| Compound | Symmetry | Case | Functional | Atomic volume [A^3/atom] | measured |
|---|---|---|---|---|---|
| cobalt silicide Co₃Si | #225 | - | DFT-PBEsol | 10.4 | - |
| mercury oxide (HgO) | #160 | - | DFT (r2SCAN) | 17.3 | HgO (Imm2): volume = 16.13 Å³/atom (diffraction) |
| hexagonal Pd2Ge | P-62m | -3% biaxial strain in the (0001) plane | hybrid DFT (HSE06) | 14.7 | - |
| Nb6Cu3Ag | Amm2 | - | DFT (r2SCAN) | 16.2 | - |
| silicon-III | - | - | hybrid DFT (HSE06) | 18.1 | volume = 18.26 Å³/atom (diffraction) |
| strontium zinc silicide SrZnSi | #194 | - | rev-vdW-DF2 | 23.8 | - |
| scandium tantalate (ScTaO₄) | #88 | - | DFT (r2SCAN) | 10.9 | - |
| intermetallic YFeAl₂ | #63 | - | PET-OMat-S (machine-learned potential) | 17.8 | - |
| cubic BaNbO₃ | - | at a pressure of 5 GPa | DFT (r2SCAN) | 13.4 | BaNbO3 (Pm-3m) at ambient pressure: volume = 13.18 Å³/atom (diffraction) |
| zirconium nickel silicide ZrNi₂Si₂ | #139 | - | MACE-MPA-0 (machine-learned potential) | 13.7 | volume = 13.61 Å³/atom (diffraction) |
| Pb₃S₂Se | #15 | - | DFT (r2SCAN) | 27.6 | - |
| Ag4Cl3Br | Pm-3m | - | DFT-PBEsol | 20.9 | - |